formula & symmetry & case & theory & remark & result & experimental value \\
\hline
Cd2SeTe & C2/m & - & rev-vdW-DF2 & - & density of states within about 0.2 eV of the Fermi energy 0.236 states/eV per atom & - \\
TaAsCl & - & two-dimensional crystal, uniaxially strained by +0.8% along a shortest lattice vector & AM05 & doubtful: the cells may differ in a second way, such as a distortion that only some of them made, so their differences needn't come from the stated change & density of states within about 0.2 eV of the Fermi energy 0.441 states/eV per atom & - \\
hcp Cu & P6$_{3}$/mmc & - & WC & - & density of states within about 0.2 eV of the Fermi energy 0.334 states/eV per atom; ⟨v$_{F}$⟩ 9.946 10⁵ m/s & - \\
KSrNbTaO6 & F-43m & on the lattice of KSrNbBiO6 & AM05 & - & density of states within about 0.2 eV of the Fermi energy 0.206 states/eV per atom & - \\
CsS$_{2}$ & I4/mmm & - & DFT (LDA) & - & density of states within about 0.2 eV of the Fermi energy 1.189 states/eV per atom; ⟨v$_{F}$⟩ 2.443 10⁵ m/s & - \\
Pt$_{2}$Ge & P6$_{3}$/mmc & - & LAK & - & density of states within about 0.2 eV of the Fermi energy 0.464 states/eV per atom & - \\
Zr$_{3}$Mn & Cmmm & with the lattice vectors of Ti$_{3}$Mn & DFT-PBE & - & density of states within about 0.2 eV of the Fermi energy 1.077 states/eV per atom; ⟨v$_{F}$⟩ 3.503 10⁵ m/s & - \\
W4Nb3 & C2/m & on the lattice of W4Mo3 & DFT (r2SCAN) & - & density of states within about 0.2 eV of the Fermi energy 0.438 states/eV per atom & - \\
HfTiN2 & P-6m2 & -3% biaxial strain in the (11-20) plane & rSCAN & - & density of states within about 0.2 eV of the Fermi energy 0.222 states/eV per atom & - \\
B2 AuZn & Pm-3m & - & rVV10 & - & density of states within about 0.2 eV of the Fermi energy 0.243 states/eV per atom; ⟨v$_{F}$⟩ 14.81 10⁵ m/s; isotropic shear modulus μ (Hill approximation) 16.40 GPa; Young's modulus (Voigt–Reuss–Hill average) 46.88 GPa; C$_{11}$ 115.6 GPa; C$_{12}$ 108.2 GPa & C11 = 147.4 GPa (single crystal, experiment), C12 = 126.3 GPa (single crystal, ultrasonic pulse echo) \\
NbAl$_{2}$ & I4/mmm & P = 3 GPa & DFT-PBEsol & - & density of states within about 0.2 eV of the Fermi energy 0.705 states/eV per atom; ⟨v$_{F}$⟩ 4.544 10⁵ m/s & - \\
Ti2NbN3 & I4/mmm & +2.25% biaxial strain in the (001) plane & DFT-PBEsol & - & density of states within about 0.2 eV of the Fermi energy 0.449 states/eV per atom; total energy per atom referenced to zero strain 20.89 meV per atom; mean in-plane stress (negative in compression) 14.53 GPa & - \\
PtCuAsS$_{2}$ & Cmc2$_{1}$ & ε_[010] = -1.2%, uniaxial & optB88-vdW & doubtful & density of states within about 0.2 eV of the Fermi energy 0.087 states/eV per atom & - \\
CoRuSi2 & P4mm & at 6 GPa & DFT-PBEsol & - & density of states within about 0.2 eV of the Fermi energy 0.592 states/eV per atom; ⟨v$_{F}$⟩ 2.784 10⁵ m/s & - \\
CdHgAsCl & P3m1 & - & r2SCAN+D3(BJ) & - & density of states within about 0.2 eV of the Fermi energy 0.136 states/eV per atom & - \\
LiPdGa$_{2}$ & Fm-3m & P = 10 GPa & DFT (r2SCAN) & - & density of states within about 0.2 eV of the Fermi energy 0.214 states/eV per atom; ⟨v$_{F}$⟩ 10.98 10⁵ m/s & - \\